First-principles data

At the MACE-MPA-0 (machine-learned potential) level, In3AlGa2Sb6 [P31m] shows a volume of 32.9 Å³ per atom.
According to Stillinger-Weber (force field), Cd4HgSe5 [I-4m2] has a volume of 27.8 Å³ per atom.
At the r2SCAN+rVV10 level, CsRbMgFeH6 [P3m1] shows a volume of 15.3 Å³ per atom.
At the PBEsol level, cubic Ni1 Pd1 Sn1 Ti1 [F$\bar{4}$3m, No. 216] shows a volume of 15.1 Å³ per atom.
At the HISS level, Hf4Zr4C4N [C2/m] shows a volume of 15.3 Å³ per atom.
According to r2SCAN, InGa4AlN6 [P3] has a volume of 11.9 Å³ per atom.
At the PBEsol level, Fe7Si [I4/mmm] shows a volume of 10.7 Å³ per atom.
At the r2SCAN level, monoclinic N1 Ti5 [C2/c, No. 15] shows a volume of 15.0 Å³ per atom.
At the PET-OMat-S (machine-learned potential) level, cubic Ir1 Mn1 Sn1 Ti1 [F$\bar{4}$3m, No. 216] shows a volume of 15.1 Å³ per atom.
According to rVV10, Ga4SeS3 [C2/m] has a volume of 23.3 Å³ per atom.
At the PBEsol level, orthorhombic Ba1 Cu2 Te2 [Pnma, No. 62] shows a volume of 24.6 Å³ per atom.
At the PET-MAD-S 1.6 (machine-learned potential) level, orthorhombic Ag1 Al2 Cu1 Se4 [Amm2, No. 38] shows a volume of 23.1 Å³ per atom.
According to PET-OMAD-S (machine-learned potential), tetragonal Ga1 Pt4 Sn1 Y4 [P4/m, No. 83] has a volume of 20.9 Å³ per atom.
At the r2SCAN+SOC level, TiNbWAl [F-43m] shows a volume of 16.4 Å³ per atom.
At the PET-OMat-S (machine-learned potential) level, hexagonal Pd1 Sb1 Sr1 [P$\bar{6}$m2, No. 187] shows a volume of 27.8 Å³ per atom.
At the vdW-DF2 level, Rb2GeClI3 [Immm] shows a volume of 44.0 Å³ per atom.
According to PBEsol, tetragonal Al2 Fe3 Ga1 [P4/mmm, No. 123] has a volume of 11.5 Å³ per atom.
According to r2SCAN, Ruddlesden–Popper Sr$_{3}$Ti$_{2}$O$_{7}$ [I4/mmm, No. 139] has a volume of 13.0 Å³ per atom. As measured, it has a volume of 12.92 Å³/atom (diffraction).
At the r2SCAN level, tetragonal Ca4 Ge1 S1 Te4 [I4, No. 79] shows a volume of 30.4 Å³ per atom.
According to r2SCAN+D3(BJ)-ATM, monoclinic Ba5 S6 Sr1 [C2/m, No. 12] has a volume of 31.8 Å³ per atom.
At the r2SCAN level, monoclinic ordered CdS$_{0.75}$Se$_{0.25}$ [Cm, No. 8] shows a volume of 26.3 Å³ per atom.
According to PBEsol, monoclinic C2 N2 S1 Sc8 Se3 [C2/m, No. 12] has a volume of 15.1 Å³ per atom.
According to HSE06, orthorhombic Al4 Cd1 Ga4 Li3 Ti4 [Fmm2, No. 42] has a volume of 15.6 Å³ per atom.
According to PBEsol, tetragonal As2 Au5 Ba2 Sb1 [P$\bar{4}$m2, No. 115] has a volume of 24.6 Å³ per atom.